Within GFN1-xTB (tight binding), BiTe (P-3m1) (+2.4% biaxial strain in the (0001) plane) is found to have a mean atomic volume of 31 Å3/atom. Experimentally, unstrained BiTe (P-3m1) has a volume of 33.89 Å³/atom (diffraction).
Re2Se3Te (P3m1) was studied in PBE+D3(BJ) (remark: doubtful), where its mean atomic volume equals 20 Å3/atom.
ZrPtSe4 (P-3m1) (-1% uniaxial strain along [11-20]) was studied in PBE+D3(BJ), where its mean atomic volume equals 22 Å3/atom.
Within DFT-PBE, zinc-blende Si0.5Ge0.5 (F-43m, no. 216) is found to have a mean atomic volume of 22 Å3/atom.
Within MS2, MnPtAs (F-43m, no. 216) (FM spin arrangement) is found to have a mean atomic volume of 18 Å3/atom.
Within MEAM (force field), Mn2FeNi (P4mm) (+3% uniaxial strain along [100]) is found to have a mean atomic volume of 12 Å3/atom.
Within DFT-PBE, Hf2ZrTiO8 (Pmm2) (+1.5% uniaxial strain along [100]) is found to have a mean atomic volume of 14 Å3/atom.
corundum-type rhodium sesquioxide was studied in DFT-PBE, where its mean atomic volume equals 11 Å3/atom.
Within MACE-MPA-0 (machine-learned potential), Li2CdSiS4 (I-4, no. 82) is found to have a mean atomic volume of 21 Å3/atom.
Within CHGNet 0.3.0 (machine-learned potential), BaCd2P2 (P-3m1, no. 164) is found to have a mean atomic volume of 26 Å3/atom.
ordered TiMoSe0.5Te3.5 (P3m1, no. 156) was studied in rev-vdW-DF2, where its mean atomic volume equals 25 Å3/atom.
ZrRuNiSi2 (I-4m2, no. 119) was studied in DFT-PBE, where its mean atomic volume equals 15 Å3/atom.
In2PAs (P-4m2) was studied in PW91, where its mean atomic volume equals 28 Å3/atom.
ordered In0.4Al0.6P0.4As0.6 (R3m, no. 160) (under biaxial strain of -1% in the (11-20) plane) was studied in DFT-PBEsol, where its mean atomic volume equals 24 Å3/atom.
Within EAM (force field), WTaCo6 (P-6m2) is found to have a mean atomic volume of 12 Å3/atom.
Li6MnB4O10 (P-1, no. 2) was studied in PBE+U, where its mean atomic volume equals 10 Å3/atom.
Within GFN1-xTB (tight binding), 2H-aluminium phosphide is found to have a mean atomic volume of 22 Å3/atom.
spinel lithium zinc niobate (+0.8% axial strain in the [001] direction) was studied in DFT-PBEsol, where its mean atomic volume equals 11 Å3/atom. When unstrained LiZnNbO4 (P4122) is measured, the volume is 11.07 Å³/atom (293 K, diffraction).
Within MACE-MPA-0 (machine-learned potential), LaLuTaNbO8 (P2, no. 3) (under biaxial strain of +1% in the (010) plane) is found to have a mean atomic volume of 13 Å3/atom.
Within DFT-PBE, Mg2ZnO3 (P-6m2, no. 187) (+2.4% axial strain in the [1-100] direction) is found to have a mean atomic volume of 12 Å3/atom.
Hf3TiO8 (Cmmm) was studied in DFT-PBE, where its mean atomic volume equals 11 Å3/atom.
Li5PS4Cl2 (Amm2, no. 38) (+1.5% axial strain in the [010] direction) was studied in PET-MAD-S 1.6+D3(BJ) (machine-learned potential), where its mean atomic volume equals 18 Å3/atom.
Within DFT-PBEsol, ordered Hf0.5Ti0.5WO4 (Cmmm, no. 65) is found to have a mean atomic volume of 11 Å3/atom.
Within PET-OMat-S (machine-learned potential), Sb2CoFeO6 (R3, no. 146) is found to have a mean atomic volume of 12 Å3/atom.
Nb2Ti6Si7Ge (Pmmm) (at 4 GPa) was studied in DFT-r2SCAN, where its mean atomic volume equals 15 Å3/atom.
ordered InP0.25Sb0.75 (P-4m2, no. 115) was studied in SevenNet-0+D3(BJ) (machine-learned potential), where its mean atomic volume equals 32 Å3/atom.
ZnSnO2 (Pmm2, no. 25) (at 4 GPa) was studied in PET-MAD-S 1.6+D3(BJ) (machine-learned potential), where its mean atomic volume equals 14 Å3/atom.
Within PET-OMat-S+D3(BJ) (machine-learned potential), In2GaSb3 (Cmc2_1, no. 36) is found to have a mean atomic volume of 33 Å3/atom.
Zr2AlN MAX phase was studied in DFT-PBEsol, where its mean atomic volume equals 16 Å3/atom.
Within DFT-PBEsol, Al2AsPO8 (I-4, no. 82) is found to have a mean atomic volume of 16 Å3/atom.
Ti2Ni (Fd-3m, no. 227) was studied in DFT-PBEsol, where its mean atomic volume equals 14 Å3/atom. Experimentally, it has a volume of 14.94 Å³/atom (diffraction).
zinc(II) selenide (ZnSe) (P6_3/mmc, no. 194) was studied in PBE+D3(BJ), where its mean atomic volume equals 19 Å3/atom. Experimentally, ZnSe (F-43m) has a volume of 22.76 Å³/atom (diffraction).